Benchmark for C10H8Cl2MnN2 (Pban)

Volume: calculated: r2SCAN+rVV10 10.86 Å³/atom | measured: 11.13 Å³/atom (150 K, diffraction)